Computed values

Within r²SCAN, CaNb4Pd2 (P-1) is found to have a volume of 18 Å³/atom.

SSe2Zr (P21/m) was studied in HSE, where its computed least direct gap equals 1.37 eV.

Within r²SCAN, CGeZn (R-3m) is found to have a net magnetic moment of 0.0 μB/atom.

Within r²SCAN, O4Rb2Ru (P21/c) is found to have a volume of 20 Å³/atom.

Ga2Ni2O5 (C2) was studied in r2SCAN+U, where its formation energy equals -1.8 eV/atom.

Within r²SCAN, GeNbO6Sc (Pnc2) is found to have a formation energy of -2.8 eV/atom.

In experiments on BaMg2 (P63/mmc), the volume is 34.04 Å³/atom (293 K, diffraction). In experiments on BaMg2 (β), the formation enthalpy is -6.3 kJ/mol. BaMg2 (P4/nmm) was studied in the learned potential PET-MAD, at its own relaxed structure and not DFT's, where its volume in a learned potential, at its own relaxed structure equals 37.77 Å³ per atom, its formation energy in a learned potential, at its own relaxed structures equals -0.058 eV per atom and its energy above rivals in a learned potential, at its own relaxed structures equals 74 meV per atom.

Within r2SCAN+rVV10, Cs8Pb3S4Sn2 (P1) is found to have a volume of 42 Å³/atom.

Within HSE, Fr2HSb (I4mm) is found to have a computed least direct gap of 1.81 eV.

Fe2N2Nb (P-3) was studied in r2SCAN+rVV10, where its net magnetic moment equals 0.0 μB/atom.

Within r²SCAN, B2Co3 (Cmmm) is found to have a density of 7.73 g/cm³, an energy above competing phases of 153 meV/atom, a cohesive energy of 5.39 eV/atom and a states at Fermi level of 0.52 per eV per atom.

Within r2SCAN+rVV10, Se7Sn3 (P1) is found to have a volume of 27 Å³/atom.

AlMo3N5 (C2/m) was studied in r²SCAN (remark: the magnetic order is undecided), where its largest atomic moment equals 0.25 μB, its magnetisation equals 0.01 T, its size of the spin polarisation at Fermi level equals 53 % and its lead of parallel spins over the best other order equals -1 meV per magnetic atom.

Within HSE, Mg19SbC2ON7S2 (P63/mmc) is found to have a computed band gap of 1.5 eV.

AlMnOsTi (F-43m) was studied in r2SCAN+rVV10, where its formation energy equals -0.5 eV/atom.

CuMnNaSe2 (P3m1) (transition: Néel) was studied in HSE06 fit to orders, where its Curie-Weiss temperature by the fit to orders in HSE06 equals -420 K.

Within r²SCAN, CoPb4Pd4Zr4 (P-43m) is found to have a volume of 21 Å³/atom.

LuO19Ta7 (P-6c2) was studied in HSE, where its formation energy equals -3.0 eV/atom.

W2Mo6OsC9 (P-62m) was studied in r²SCAN, where its shear modulus equals 276.5 GPa and its Young's modulus equals 668 GPa.

ordered In0.5Ga1.5O3 (P-3m1) was studied in r²SCAN, where its formation energy equals -2.0 eV/atom.

NiAl3SiN5 (Pbam) (no spin) was studied in r²SCAN, where its formation energy equals -1.0 eV/atom.

GeNi3S5 (Cmcm) was studied in r2SCAN+rVV10, where its formation energy equals -0.2 eV/atom.

CrGe2V (P21) was studied in r²SCAN, where its net magnetic moment equals 0.0 μB/atom.

Within r²SCAN, AuFeNi2 (I4/mmm) is found to have a volume of 13 Å³/atom.

GaLaO5Si (P-1) (no spin) was studied in r²SCAN, where its computed least direct gap equals 4.26 eV.

Within r²SCAN, CMn2Mo (C2/c) is found to have a largest atomic moment of 2.76 μB, a magnetisation of 0.00 T, a size of the spin polarisation at Fermi level of 0.00 % and a lead of parallel spins over the best other order of -81.9 meV per magnetic atom.

Within r²SCAN, CrNiSi2 (P21) is found to have a volume of 12 Å³/atom.

Within r²SCAN, MgScTi3V3N8 (R-3m) is found to have a shear modulus of 193 GPa and a Young's modulus of 460 GPa.

CoCuNiS4Sn (Cm) was studied in r2SCAN+rVV10, where its formation energy equals -0.4 eV/atom.

Within r²SCAN, ordered FeSn0.5Ge0.5 (P21) is found to have a density of 8.19 g/cm³, an energy above competing phases of 300 meV/atom, a cohesive energy of 3.87 eV/atom and a states at Fermi level of 0.35 per eV per atom.

BiFMg2Se3 (Pc) was studied in r2SCAN+rVV10, where its formation energy equals -1.6 eV/atom.

Al3Mo2Sr3 (Pmmn) was studied in r²SCAN, where its density equals 3.79 g/cm³ and its cohesive energy equals 3.59 eV/atom.